First-principles data

According to DFT (PBE), YLuAl₂O₆ [I4̄2m] has an E$_{form}$ of -3.28 eV per atom. At the DFT (PBEsol) level, B$_2$CS [R3m] shows a volume per atom of 8.9 Å³ per atom. At the DFT (r2SCAN) level, Ba$_3$HfTi$_2$O$_9$ [Pmm2] (-2.4% biaxial strain in the (100) plane) shows a computed lowest direct bandgap of 2.937 eV. According to AM05, La$_3$Au$_3$As$_4$ [I-43d] has a computed band-gap energy of 0.53 eV. At the WC level, TaNbO$_5$ [I4mm] (at 6 GPa) shows a computed band-gap energy of 1.24 eV. According to DFT-LDA, Rb$_4$Ca$_3$CdCl$_{12}$ [Im-3m] (+1.5% uniaxial strain along [001]) has an E(ε) − E(0) of 1.161 meV per atom and a uniaxial stress (+ tensile, − compressive) of 0.981 GPa. According to PET-MAD-S 1.6 (machine-learned potential), PbGe$_4$Se$_2$Te$_3$ [Cm] (remark: without LO-TO splitting) has a top zone-centre optical mode of 193 cm^-1. According to DFT (PBE), ScAuGe [F-43m] has an E$_{form}$ of -0.70 eV per atom. At the DFT (r2SCAN) level, IrCu$_3$Al$_8$ [C222] (+3% biaxial strain in the (001) plane, other dimensions held) (remark: doubtful) shows an E(ε) − E(0) of 22.29 meV per atom. According to PBE+D3(BJ), Cd2SbBr [P3m1] (at 2 GPa) has a dilatation ΔV/V of -5.258 %. According to DFT (PBEsol), C40 CrSi2 [P6222] (+3% uniaxial strain along [0001]) (remark: without LO-TO splitting) has a top zone-centre optical mode of 465 cm^-1. In the lab, CrSi2 (P6222) shows a highest zone-centre phonon of 456 cm⁻¹ (the highest Raman-active mode, at 295 K, by Raman spectroscopy, on a single crystal). At the LAK level, Ni3Ag2CuSn2 [Pmm2] (+3% biaxial strain in the (001) plane, other dimensions held) shows a DOS near E$_F$ (about ±0.2 eV) of 0.515 states/eV per atom. At the DFT (PBE) level, In$_3$PAs$_2$ [P3m1] (+1.5% biaxial strain in the (0001) plane) shows an a-axis length of 4.376 angstrom, a lattice parameter c of 10.47 angstrom, a calculated density of 5.023 g/cm³, a mean nearest-neighbor separation of 2.638 angstrom, a minimum distance from P to its nearest neighbors of 2.585 angstrom and a longest P bond length in the first coordination shell of 2.643 angstrom. According to DFT (PBEsol), cubic lithium bismuthide [Fm-3m] has a volume per atom of 18.3 Å³ per atom. According to MEAM (force field), TiCo [Pm-3m] (remark: without LO-TO splitting) has a top zone-centre optical mode of 307 cm^-1. According to PET-MAD-S 1.6 (machine-learned potential), ordered Sn$_{0.5}$Ge$_{0.5}$P [I-42d] has a C$_{11}$ of 91.27 GPa, a C$_{12}$ of 51.28 GPa, a C$_{13}$ of 24.17 GPa, a C$_{33}$ of 46.74 GPa and a C$_{44}$ of 18.43 GPa. According to PBE+U, KCoP$_2$O$_7$ [P-1] has a computed lowest unoccupied minus highest occupied band energy on the Brillouin-zone sampling grid (can exceed the band gap, 0 if smaller than 0.1 eV) of 1.03 eV. According to PET-OMAD-S (machine-learned potential), Zn5S4Te [I-4m2] (+1.5% biaxial strain in the (001) plane) has a volume per atom of 21.0 Å³ per atom. At the rigid-ion Morse (force field) level, ordered CaZr$_{0.5}$Ti$_{0.5}$O$_3$ [P4mm] shows a volume per atom of 12.8 Å³ per atom. According to DFT (PBEsol), ordered Hf$_{0.5}$Zr$_{0.5}$Ni$_3$ [P-6m2] has a DOS near E$_F$ (about ±0.2 eV) of 0.273 states/eV per atom. According to DFT (PBE), CdZn5O6 [P3m1] (+1% biaxial strain in the (0001) plane) has a volume per atom of 13.2 Å³ per atom. According to DFT (PBE), ordered Cd$_{0.5}$Hg$_{0.5}$S [P3m1] (remark: without LO-TO splitting) has a top zone-centre optical mode of 274 cm^-1. At the DFT-LDA level, CdZn$_5$SeTe$_5$ [P3m1] (+2.4% biaxial strain in the (11-20) plane) (remark: doubtful: the gap is so narrow that the bands may be crossed or inverted) shows a computed lowest direct bandgap of 0.087 eV. According to DFT (r2SCAN), chalcopyrite AgGaSe2 [I-42d] has an a-axis length of 6.009 angstrom, a lattice parameter c of 11.01 angstrom, a calculated density of 5.604 g/cm³ and a mean nearest-neighbor separation of 2.480 angstrom. Measurements on it find a = 5.985, c = 10.9 Å (chalcopyrite, 298 K) and a density of 5.84 g/cm³ (chalcopyrite, X-ray).